[HSE06] tungsten trioxide (space group Pbcn, #60), (001) biaxial strain, ε_∥ = -3%, ε_⊥ = 0: calculated E_g^dir = 3.064 eV, direction-averaged hole mass m_h (harmonic mean) = 1.676 mₑ; vs measured: unstrained WO3 (P21/c): smallest direct gap = 3.5 eV (direct optical gap, photoelectrochemical)
[PET-OMat-S (machine-learned potential)] Cs₂InCrCl₆ (space group Fm3̄m, #225) (remark: not the ground state): V/N = 31.6 Å³ per atom
[TM] Pd₆IrPt (space group P4/mmm, #123): N(E) within ~0.2 eV of E_F = 1.685 states/eV per atom
[HSEsol] V₆AlSn (space group R3̄, #148): N(E) within ~0.4 eV of E_F = 1.080 states/eV per atom
[PBEsol] UFe₂Si₂ (space group I4/mmm, #139), biaxial ε_∥ = +2.25%, (001) plane: N(E) within ~0.2 eV of E_F = 0.958 states/eV per atom, spin polarization around the Fermi energy = 17.47 %, maximum site-projected spin moment = 0.851 μB, elastic strain energy = 17.23 meV atom⁻¹, ⟨σ_∥⟩ (tension positive) = 8.305 GPa
[HSE06] Zr₅NbC₅ (space group C2/m, #12): N(E) within ~0.4 eV of E_F = 0.258 states/eV per atom
[PBEsol] Ag₂Bi₂ZrO₄Se₂ (space group I4/mmm, #139), biaxial ε_∥ = +1.5%, (001) plane: strong-absorption onset (α = 10 μm⁻¹) = 1.570 eV, reflectivity at 589 nm = 36.86 %, real part of the complex refractive index at 589 nm = 3.872, real part of the complex refractive index at 193 nm = 1.904, extinction coefficient k at 193 nm = 1.967
[TPSS] WSi (space group P2₁3, #198), uniaxially strained by +4.5% along [111], zero transverse strain: N(E) within ~0.2 eV of E_F = 0.620 states/eV per atom
[PBEsol] Co₃NiIn₁₂ (space group Amm2, #38), at a pressure of 1.5 GPa: V/N = 19.8 Å³ per atom
[PBEsol+U] CuWO₃F₂ (space group P2₁/m, #11), at a pressure of 16 GPa: magnetization M = 0.14 μB/atom
[r2SCAN] Ag₂MgSiS₄ (space group Pmn2₁, #31): electron band mass = 0.25 mₑ
[HSE06] HfAu₄ (space group I4/mmm, #139): formation energy = -0.34 eV per atom
[PBEsol] Y₃Ru₂In (space group P4/mmm, #123), -1% uniaxial strain parallel to [100]: N(E) within ~0.2 eV of E_F = 0.531 states/eV per atom, elastic strain energy = 0.718 meV atom⁻¹, axial stress under uniaxial loading (tensile positive) = -1.129 GPa
[SCAN] bcc Fe (space group Im-3m): V/N = 11.6 Å³ per atom; vs measured: volume = 11.64 Å³/atom (10 K, diffraction)
[WC] CsCl-type zinc oxide: V/N = 9.3 Å³ per atom; vs measured: ZnO (P63mc): volume = 11.80 Å³/atom (diffraction)
[PBEsol] cubic Laves phase LaAl2 (space group Fd-3m): volumetric mass density = 4.895 g/cm³, mean nearest-neighbor separation = 3.013 Å, a = 8.059 Å, mean La-site bond distance (CN = 16) = 3.378 Å; vs measured: density = 4.74 g/cm³ (X-ray density), a = 8.149 Å (powder XRD)